DFT results

## LaZnSi in I-4m2
r²SCAN results
formation energy: -0.69 eV per atom

## NaAgTiF6 in P312
r²SCAN results
remark: without LO-TO splitting
highest zone-center phonon frequency: 583 cm⁻¹

## Li2MgZnAs2 in P-4m2, (1,1) superlattice
r²SCAN results
remark: doubtful
mean electron effective mass: 0.18 electron masses

## Li3AgBr2 in I4/mmm
MS0 results
remark: doubtful: the gap is so narrow that the bands may be inverted
mean electron effective mass: 0.06 electron masses

## KIn3Br4 in Cmmm
r²SCAN+SOC results
remark: doubtful
hole mass (harmonic mean over directions): 0.294 m_e

## NiGaSb in R-3m
GGA-PBEsol results
density of states within about 0.2 eV of the Fermi level: 0.420 states/eV per atom
shear modulus (Hill average): 30.08 GPa
Young's modulus (Hill average): 82.35 GPa
elastic constant C11: 147.6 GPa
elastic constant C12: 87.38 GPa
elastic constant C13: 86.85 GPa

## cubic Hf3N4, +3% uniaxial deformation along [110], cell otherwise fixed
LDA results
calculated band gap: 0.90 eV
experimental value: unstrained Hf3N4 (I-43d): band gap = 1.8 eV (at an unstated temperature, by x-ray absorption and emission)

## GaAlO3 in P21/m
TPSS results
remark: doubtful: it includes the strain energy of another functional's geometry
formation energy: -2.46 eV per atom